Calculated properties

Formula; Symmetry; System; Method; Remark; Result; observed
15R-ZnS; R3m, #160; uniaxially strained by +2.4% along [11-20]; PBEsol; without LO-TO splitting; maximum zone-center phonon frequency (no LO-TO splitting) 335 cm-1; unstrained ZnS (F-43m): highest zone-centre phonon = 277 cm⁻¹ (Raman scattering at room temperature)
ScTiSnN; P-3m1, #164; -; r2SCAN-L; -; DOS near EF (about ±0.2 eV) 0.509 states/eV per atom; -
MnFeNiGa; F-43m, #216; P = 5 GPa; WC; -; magnetization M 1.00 μB/atom; MnFeNiGa (F-43m) at ambient pressure: saturation moment per atom = 0.8625 μB (5 K, SQUID magnetometry)
MoRe8; I4/mmm, #139; -; HSE06; -; ΔEf 0.22 eV atom⁻¹; -
Si2Se2SO; C2, #5; -; HSE06; doubtful: it includes the strain energy of another functional's geometry; Si2S3O–Si2Se3O mixing energy (C2 endmembers as reference) 2.280 meV atom⁻¹; -
Cs2La2SSe3; P3m1, #156; -; PBEsol; -; "C13 22.13 GPa; C33 60.25 GPa; C44 18.97 GPa; Poisson's ratio (Hill) 0.273; polycrystalline P-wave velocity 3.501 km s⁻¹; speed of sound (shear waves, polycrystal) 1.956 km s⁻¹"; -
chalcopyrite ZnSiN2; -; +2% biaxial strain in (110), no Poisson relaxation; PBEsol; -; calculated electronic band gap 2.96 eV; -
RbO3Br; R3m, #160; -; PBEsol; -; calculated electronic band gap 3.70 eV; -
InGaAlVAs4; Pm; +0.8% uniaxial strain along [100]; r2SCAN; -; "maximum spin magnetic moment on a single atom 1.924 Bohr magnetons; strain energy 0.414 meV atom⁻¹; uniaxial stress (+ tensile, − compressive) 0.681 GPa"; -
GaB2As2Sb; I-4m2; -; LDA; -; "polycrystalline shear modulus in the Voigt-Reuss-Hill approximation 75.40 GPa; Hill-averaged Young's modulus 182.6 GPa; C11 215.7 GPa; C12 28.34 GPa; C13 66.33 GPa; C33 195.2 GPa"; -
Co3Ge; Pm-3m, #221; -; r2SCAN+SOC; -; "DOS near EF (about ±0.2 eV) 1.446 states/eV per atom; maximum spin magnetic moment on a single atom 1.680 Bohr magnetons; maximum absolute local orbital moment 0.103 Bohr magnetons"; -
CaZn2Al2; I4/mmm, #139; -; r2SCAN; -; intrinsic resistivity at 300 K 8.6 μΩ-cm; -
Sr2MnO2Cl2; I4/mmm; -0.8% uniaxial strain along [001]; r2SCAN; without LO-TO splitting; maximum zone-center phonon frequency (no LO-TO splitting) 489 cm-1; -
CoPt8; I4/mmm, #139; (001) biaxial strain, ε = +0.75%; HSE06; -; calculated electronic band gap 0.00 eV; -
AgScGeS4; I-4, #82; -; HSE06; -; calculated minimum vertical band gap 2.837 eV; -
SiSn; Imm2; -4.5% uniaxial strain along [001], other dimensions held; r2SCAN; -; "mean nearest-neighbour (NN) spacing 2.453 Å; shortest Si–neighbor distance in the first coordination shell 2.344 Å; largest Si–ligand distance in the first coordination shell 2.584 Å"; -
CoNiHg2; P4/mmm, #123; -; MACE-MPA-0 (machine-learned potential); -; atomic volume 15.8 Å^3/atom; -
LuScTe2BrCl; Pmm2; +3% biaxial strain in the (001) plane, other dimensions held; r2SCAN+D3(BJ); without LO-TO splitting; maximum zone-center phonon frequency (no LO-TO splitting) 261 cm-1; -
RbNaMgO2; C2/c, #15; -; MACE-MPA-0 (machine-learned potential); -; atomic volume 16.5 Å^3/atom; -
Zr4InB2Se; P-6m2; -; r2SCAN+rVV10; -; DOS near EF (about ±0.2 eV) 0.433 states/eV per atom; -
WPt3; P63/mmc; -; r2SCAN; -; atomic volume 15.3 Å^3/atom; -
NaScW2O8; I-4, #82; -; PET-OMAD-S (machine-learned potential); -; atomic volume 11.6 Å^3/atom; -
KNaTeBr4Cl2; C2, #5; -; rSCAN; -; calculated electronic band gap 2.98 eV; -
Y3PdCd2; P4/mmm; -; PET-OMat-S (machine-learned potential); -; ΔEf -0.54 eV atom⁻¹; -